Calculated properties

compound	symmetry	lab value	theory	remark	result
YMoB4	Pbam	-	HSE06	-	lattice contribution to the a-axis thermal conductivity at 300 K (HSE06 + BTE) 48.73 W/mK; HSE06 phonon thermal conductivity in the b direction at 300 K from Boltzmann transport theory 44.70 W/mK; lattice part of the thermal conductivity parallel to c at 300 K (Boltzmann transport theory, HSE06 hybrid DFT) 54.41 W/mK; phonon mean-free-path at a normalised accumulated thermal conductivity of 0.5 at 300 K (Peierls–Boltzmann equation, HSE06) 227.4 nm; average isotopically pure lattice thermal conductivity at 300 K (BTE, HSE06) 53.46 W/mK; proportion of heat-carrying phonon scattering due to 4-phonon interactions at 300 K (Peierls-Boltzmann equation, HSE06 hybrid functional) 1.7 %
alpha-PbO2-type germanium dioxide	Pbcn	GeO2 (P42/mnm): thermal conductivity 52.9 W/(m K) (film, 1100 nm, along c, 300 K, time-domain thermoreflectance)	HSE06	-	lattice contribution to the a-axis thermal conductivity at 300 K (HSE06 + BTE) 29.38 W/mK; HSE06 phonon thermal conductivity in the b direction at 300 K from Boltzmann transport theory 24.71 W/mK; lattice part of the thermal conductivity parallel to c at 300 K (Boltzmann transport theory, HSE06 hybrid DFT) 30.64 W/mK; phonon mean-free-path at a normalised accumulated thermal conductivity of 0.5 at 300 K (Peierls–Boltzmann equation, HSE06) 73.2 nm; average isotopically pure lattice thermal conductivity at 300 K (BTE, HSE06) 29.31 W/mK; proportion of heat-carrying phonon scattering due to 4-phonon interactions at 300 K (Peierls-Boltzmann equation, HSE06 hybrid functional) 1.7 %
Tl2VO3	Pnma	-	HSE06	without scattering by spins	lattice contribution to the a-axis thermal conductivity at 300 K (HSE06 + BTE) 0.41 W/mK; HSE06 phonon thermal conductivity in the b direction at 300 K from Boltzmann transport theory 1.11 W/mK; lattice part of the thermal conductivity parallel to c at 300 K (Boltzmann transport theory, HSE06 hybrid DFT) 0.38 W/mK; average isotopically pure lattice thermal conductivity at 300 K (BTE, HSE06) 0.63 W/mK; lattice thermal conductivity (LTC) along the highest-LTC direction, HSE06-BTE, 300 K 1.11 W/mK
iron trialuminide	P4_2/mnm	FeAl3 (C2/m): thermal conductivity 7.95 W/(m K) (thin reaction layer between steel and cast Al)	HSE06	-	lattice contribution to the a-axis thermal conductivity at 300 K (HSE06 + BTE) 11.06 W/mK; HSE06 phonon thermal conductivity in the b direction at 300 K from Boltzmann transport theory 11.06 W/mK; lattice part of the thermal conductivity parallel to c at 300 K (Boltzmann transport theory, HSE06 hybrid DFT) 8.92 W/mK; phonon mean-free-path at a normalised accumulated thermal conductivity of 0.5 at 300 K (Peierls–Boltzmann equation, HSE06) 51.4 nm; average isotopically pure lattice thermal conductivity at 300 K (BTE, HSE06) 10.37 W/mK; proportion of heat-carrying phonon scattering due to 4-phonon interactions at 300 K (Peierls-Boltzmann equation, HSE06 hybrid functional) 3.3 %
chalcopyrite CuAlSe2	I-42d	-	HSE06	-	lattice contribution to the a-axis thermal conductivity at 300 K (HSE06 + BTE) 5.18 W/mK; HSE06 phonon thermal conductivity in the b direction at 300 K from Boltzmann transport theory 5.18 W/mK; lattice part of the thermal conductivity parallel to c at 300 K (Boltzmann transport theory, HSE06 hybrid DFT) 5.80 W/mK; phonon mean-free-path at a normalised accumulated thermal conductivity of 0.5 at 300 K (Peierls–Boltzmann equation, HSE06) 134.9 nm; average isotopically pure lattice thermal conductivity at 300 K (BTE, HSE06) 5.43 W/mK; proportion of heat-carrying phonon scattering due to 4-phonon interactions at 300 K (Peierls-Boltzmann equation, HSE06 hybrid functional) 15.0 %
CaSc2O4	Pnma	-	HSE06	-	lattice contribution to the a-axis thermal conductivity at 300 K (HSE06 + BTE) 4.68 W/mK; HSE06 phonon thermal conductivity in the b direction at 300 K from Boltzmann transport theory 11.02 W/mK; lattice part of the thermal conductivity parallel to c at 300 K (Boltzmann transport theory, HSE06 hybrid DFT) 4.64 W/mK; phonon mean-free-path at a normalised accumulated thermal conductivity of 0.5 at 300 K (Peierls–Boltzmann equation, HSE06) 20.0 nm; average isotopically pure lattice thermal conductivity at 300 K (BTE, HSE06) 6.81 W/mK; proportion of heat-carrying phonon scattering due to 4-phonon interactions at 300 K (Peierls-Boltzmann equation, HSE06 hybrid functional) 9.5 %
Sc4C3	I-43d	-	HSE06	-	lattice contribution to the a-axis thermal conductivity at 300 K (HSE06 + BTE) 11.79 W/mK; HSE06 phonon thermal conductivity in the b direction at 300 K from Boltzmann transport theory 11.79 W/mK; lattice part of the thermal conductivity parallel to c at 300 K (Boltzmann transport theory, HSE06 hybrid DFT) 11.79 W/mK; phonon mean-free-path at a normalised accumulated thermal conductivity of 0.5 at 300 K (Peierls–Boltzmann equation, HSE06) 22.4 nm; average isotopically pure lattice thermal conductivity at 300 K (BTE, HSE06) 12.48 W/mK; proportion of heat-carrying phonon scattering due to 4-phonon interactions at 300 K (Peierls-Boltzmann equation, HSE06 hybrid functional) 11.2 %
HfZrTa2O9	Pm	-	HSE06	-	lattice contribution to the a-axis thermal conductivity at 300 K (HSE06 + BTE) 4.38 W/mK; HSE06 phonon thermal conductivity in the b direction at 300 K from Boltzmann transport theory 11.65 W/mK; lattice part of the thermal conductivity parallel to c at 300 K (Boltzmann transport theory, HSE06 hybrid DFT) 14.30 W/mK; phonon mean-free-path at a normalised accumulated thermal conductivity of 0.5 at 300 K (Peierls–Boltzmann equation, HSE06) 25.0 nm; average isotopically pure lattice thermal conductivity at 300 K (BTE, HSE06) 10.05 W/mK; proportion of heat-carrying phonon scattering due to 4-phonon interactions at 300 K (Peierls-Boltzmann equation, HSE06 hybrid functional) 7.5 %
monoclinic strontium orthosilicate	-	-	HSE06	-	lattice contribution to the a-axis thermal conductivity at 300 K (HSE06 + BTE) 1.52 W/mK; HSE06 phonon thermal conductivity in the b direction at 300 K from Boltzmann transport theory 2.06 W/mK; lattice part of the thermal conductivity parallel to c at 300 K (Boltzmann transport theory, HSE06 hybrid DFT) 1.48 W/mK; phonon mean-free-path at a normalised accumulated thermal conductivity of 0.5 at 300 K (Peierls–Boltzmann equation, HSE06) 12.9 nm; average isotopically pure lattice thermal conductivity at 300 K (BTE, HSE06) 1.68 W/mK; proportion of heat-carrying phonon scattering due to 4-phonon interactions at 300 K (Peierls-Boltzmann equation, HSE06 hybrid functional) 12.1 %
BeB2S4	Pc	-	HSE06	-	lattice contribution to the a-axis thermal conductivity at 300 K (HSE06 + BTE) 43.39 W/mK; HSE06 phonon thermal conductivity in the b direction at 300 K from Boltzmann transport theory 49.30 W/mK; lattice part of the thermal conductivity parallel to c at 300 K (Boltzmann transport theory, HSE06 hybrid DFT) 59.10 W/mK; phonon mean-free-path at a normalised accumulated thermal conductivity of 0.5 at 300 K (Peierls–Boltzmann equation, HSE06) 214.2 nm; average isotopically pure lattice thermal conductivity at 300 K (BTE, HSE06) 52.34 W/mK; proportion of heat-carrying phonon scattering due to 4-phonon interactions at 300 K (Peierls-Boltzmann equation, HSE06 hybrid functional) 2.4 %
AuSbS2	P2_1/c	-	HSE06+D3	-	lattice contribution to the a-axis thermal conductivity at 300 K (HSE06 + BTE) 2.75 W/mK; HSE06 phonon thermal conductivity in the b direction at 300 K from Boltzmann transport theory 0.89 W/mK; lattice part of the thermal conductivity parallel to c at 300 K (Boltzmann transport theory, HSE06 hybrid DFT) 1.92 W/mK; proportion of heat-carrying phonon scattering due to 4-phonon interactions at 300 K (Peierls-Boltzmann equation, HSE06 hybrid functional) 13.0 %; lattice thermal conductivity (LTC) along the highest-LTC direction, HSE06-BTE, 300 K 3.03 W/mK; phonon mean-free-path at a normalised accumulated thermal conductivity of 0.5 at 300 K (Peierls–Boltzmann equation, HSE06) 27.6 nm
La2W2O9	P-1	-	HSE06	-	lattice contribution to the a-axis thermal conductivity at 300 K (HSE06 + BTE) 2.15 W/mK; HSE06 phonon thermal conductivity in the b direction at 300 K from Boltzmann transport theory 1.74 W/mK; lattice part of the thermal conductivity parallel to c at 300 K (Boltzmann transport theory, HSE06 hybrid DFT) 1.87 W/mK; phonon mean-free-path at a normalised accumulated thermal conductivity of 0.5 at 300 K (Peierls–Boltzmann equation, HSE06) 13.4 nm; average isotopically pure lattice thermal conductivity at 300 K (BTE, HSE06) 1.96 W/mK; proportion of heat-carrying phonon scattering due to 4-phonon interactions at 300 K (Peierls-Boltzmann equation, HSE06 hybrid functional) 6.1 %